Simulation summary

palladium cadmium arsenide (Pd5CdAs) (P4/mmm) | rVV10 | enthalpy of formation -0.3 eV atom⁻¹
Si5C2Ge3 (Cm) | r2SCAN meta-GGA | enthalpy of formation 0.2 eV atom⁻¹
Ti-Mo-Pt compound TiMo2Pt (P42/mmc) | MACE-MPA-0 (machine-learned potential) | enthalpy of formation -0.3 eV atom⁻¹
Mg2TiO4 (magnesium orthotitanate) (P-3m1) | DFT-LDA | enthalpy of formation -3.0 eV atom⁻¹ [experiment: Mg2TiO4 (alloy, Fd-3m): formation enthalpy -2163 kJ/mol (298 K, quoted from thermochemical tables)]